Simulation summary

When Ga2Al2AsSb3 in Pm is calculated with DFT-PBEsol, the atomic volume is 27.3 Å^3/atom.
We ran DFT-PBE on Sn3SiGe2O12 in P2 and found that its atomic volume is 17.0 Å^3/atom.
We ran PET-OMat-S (machine-learned potential) on EuCdSTe in R3m and found that its atomic volume is 27.9 Å^3/atom.
We ran GFN1-xTB (tight binding) on ordered Si0.375Ge0.625 in Pm and found that its atomic volume is 23.4 Å^3/atom.
When CdZrCSe in P3m1 (-1% [0001] uniaxial strain) is calculated with DFT (LDA), the atomic volume is 21.1 Å^3/atom.
We ran DFT (LDA) on L10 NiPd and found that its atomic volume is 12.2 Å^3/atom.
When BaHfFe2Si2 in P4mm is calculated with DFT-PBE, the atomic volume is 20.5 Å^3/atom.
We ran DFT-PBE on MnNi2 in P-3m1 and found that its atomic volume is 10.8 Å^3/atom.
We ran DFT (LDA) on K5NaTe3 in P-62m and found that its atomic volume is 39.9 Å^3/atom.
When CsTlAs2F12 in P-1 ((001) biaxial strain, ε = -2.4%) is calculated with DFT-PBEsol, the atomic volume is 15.8 Å^3/atom.
We ran PET-OMAD-S (machine-learned potential) on H2CdO2 in Cm (-2% [100] uniaxial strain) and found that its atomic volume is 9.7 Å^3/atom. As measured, unstrained H2CdO2 (Cm) has a volume of 9.85 Å³/atom (diffraction).
We ran DFT (LDA) on AlB2 (aluminum diboride) in P6/mmm and found that its atomic volume is 8.2 Å^3/atom.
When Ba4InNbO8 in C2/m ((100) biaxial strain, ε = +3%) is calculated with MACE-MPA-0 (machine-learned potential), the atomic volume is 17.9 Å^3/atom.
We ran PET-OMat-S (machine-learned potential) on tetragonal palladium(II) oxide in P42/mmc and found that its atomic volume is 12.9 Å^3/atom. Measurements on it find a volume of 12.23 Å³/atom (diffraction).
When B2 TiCu in Pm-3m is calculated with DFT-PBE, the atomic volume is 14.7 Å^3/atom. In the lab, TiCu (P4/mmm) shows a volume of 14.08 Å³/atom (diffraction).
When NbNCl in Pmn21 is calculated with DFT-PBEsol, the atomic volume is 20.5 Å^3/atom.
When Cd2Al3GaS8 in C2 ((010) biaxial strain, ε = +3%) is calculated with DFT-PBEsol, the atomic volume is 22.5 Å^3/atom.
When HfMoCN in P3m1 is calculated with PW91, the atomic volume is 11.1 Å^3/atom.
We ran PBE+D3(BJ) on InGa2B2As5 in I-4m2 and found that its atomic volume is 19.9 Å^3/atom.
When PdTe2 (palladium ditelluride) in P-3m1 (at p = 3 GPa) is calculated with DFT-PBE, the atomic volume is 24.4 Å^3/atom. When PdTe2 (P-3m1) at ambient pressure is measured, the volume is 23.90 Å³/atom (113 K, diffraction).
We ran GFN1-xTB (tight binding) on ordered Si0.5Ge0.4Sn0.1 in R3m (at p = 2 GPa) and found that its atomic volume is 23.1 Å^3/atom.
When trigonal Te in P3121 (+2.4% biaxial strain in the (0001) plane) is calculated with PET-OMAD-S+D3(BJ) (machine-learned potential) (remark: doubtful: it relaxed to a cell whose proportions differ from the given one's by over 8%), the atomic volume is 29.8 Å^3/atom. When unstrained Te (P3121) is measured, the volume is 33.99 Å³/atom (diffraction).
When Sc2InGaO6 in R3 is calculated with MACE-MPA-0 (machine-learned potential), the atomic volume is 11.8 Å^3/atom.
We ran DFT-PBE on Rb2GeClI5 in I4mm (at p = 2 GPa) and found that its atomic volume is 36.5 Å^3/atom.